Calculated properties

Q: What does r2SCAN+D4 give for Bi4Al3I13 (Cm, no. 8)?
A: The volume is 43.3 Å³ per atom.

Q: What does r2SCAN+rVV10 give for KMn4AsSe3 (C2/m, no. 12)?
A: The volume is 23.5 Å³ per atom.

Task: estimate the r²SCAN result for KCuZn2S3 (P42/mmc).
Answer: volume 20.9 Å³ per atom

Q: What does r²SCAN give for ScTaN2 (P63/mmc, no. 194)?
A: The volume is 11.1 Å³ per atom.

Task: estimate the r2SCAN+rVV10 result for PbBi2F8 (C2/m, no. 12).
Answer: volume 14.3 Å³ per atom

Task: estimate the r²SCAN result for KPd2O3 (R-3m).
Answer: volume 16.6 Å³ per atom
When KPd2O3 (R-3m) is measured, the volume is 16.66 Å³/atom (293 K, diffraction).

Q: What does GGA-PBE give for ScTa2B2O (Cmmm)?
A: The volume is 11.6 Å³ per atom.

Task: estimate the GGA-PBE result for half-Heusler ZrIrSb.
Answer: volume 21.4 Å³ per atom

Q: What does r2SCAN+D4 give for Se2Br2 (Aea2)?
A: The volume is 31.0 Å³ per atom.
As measured, Se2Br2 (Aea2) has a volume of 31.48 Å³/atom (diffraction).

Q: What does r²SCAN give for Nb6AuCd (R-3m, no. 166) (treated as non-magnetic)?
A: The volume is 18.0 Å³ per atom.

Q: What does r2SCAN+D4 give for Bi11Sb (P3m1, no. 156)?
A: The volume is 35.5 Å³ per atom.

Task: estimate the r2SCANh result for LiMo2O5(AsO4) (Pmmn, no. 59).
Answer: volume 14.1 Å³ per atom
Experiment gives it a volume of 14.20 Å³/atom (298 K, diffraction).

Task: estimate the r²SCAN result for Y2Pt3Cu14 (R3m).
Answer: volume 14.0 Å³ per atom

Q: What does r²SCAN give for Li2Pd (Fm-3m, no. 225)?
A: The volume is 17.6 Å³ per atom.
Experiment gives Li2Pd (P6/mmm) a volume of 14.09 Å³/atom (diffraction).

Q: What does r2SCAN+rVV10 give for TaBr4 (tantalum tetrabromide) (C2/m, no. 12)?
A: The volume is 28.6 Å³ per atom.

Task: estimate the r²SCAN result for Mn2TlAsTe (P4mm, no. 99).
Answer: volume 30.0 Å³ per atom

Q: What does GGA-PBE give for PbAl2O4 (lead aluminate) (Cm, no. 8)?
A: The volume is 14.2 Å³ per atom.
Experiment gives PbAl2O4 (P1) a volume of 14.14 Å³/atom (diffraction).

Q: What does r2SCAN+U+rVV10 give for FeWCl6 (Cm, no. 8)?
A: The volume is 24.6 Å³ per atom.

Task: estimate the r2SCAN+rVV10 result for SO3 (P21/c).
Answer: volume 12.7 Å³ per atom
Experimentally, SO3 (P21/c) has a volume of 13.78 Å³/atom (diffraction).

Q: What does r²SCAN give for Sc3FeC4 (Immm)?
A: The volume is 11.2 Å³ per atom.
Experiment gives it a volume of 11.16 Å³/atom (293 K, diffraction).

Task: estimate the r²SCAN result for LiBe3O3F (R-3m, no. 166).
Answer: volume 7.1 Å³ per atom

Q: What does GGA-PBE give for TaW2B4 (Immm, no. 71)?
A: The volume is 9.9 Å³ per atom.

Task: estimate the r2SCAN+U result for Fe2OCl4 (C2/m, no. 12).
Answer: volume 25.2 Å³ per atom

Q: What does r2SCAN+rVV10 give for CuC2S2 (C2/m, no. 12)?
A: The volume is 14.6 Å³ per atom.

Task: estimate the HSEsol result for vacancy-ordered double perovskite potassium hexachloropalladate(IV).
Answer: volume 25.3 Å³ per atom
Experiment gives K2PdCl6 (Fm-3m) a volume of 24.86 Å³/atom (diffraction).

Task: estimate the r²SCAN result for Ti3O (P-31m).
Answer: volume 13.5 Å³ per atom
Experiment gives Ti3O (P-31c) a volume of 13.72 Å³/atom (diffraction).

Q: What does GGA-PBE give for LiSr2AlSn2 (Pmc21, no. 26)?
A: The volume is 27.9 Å³ per atom.

Task: estimate the r²SCAN result for Pa2VN3 (Immm).
Answer: volume 13.4 Å³ per atom

Q: What does r2SCAN+rVV10 give for Ba2Ni2GeP (Pnma, no. 62)?
A: The volume is 23.4 Å³ per atom.

Task: estimate the r2SCAN+U result for Cu4ScCl7 (F-43m, no. 216) (treated as non-magnetic).
Answer: volume 23.7 Å³ per atom

Task: estimate the r²SCAN result for Cs2CuO2 (Immm, no. 71).
Answer: volume 19.8 Å³ per atom
Experiment gives Cs2CuO2 (I4/mmm) a volume of 23.03 Å³/atom (diffraction).

Q: What does r²SCAN give for Sr2Pd3Hg (R-3m, no. 166)?
A: The volume is 21.6 Å³ per atom.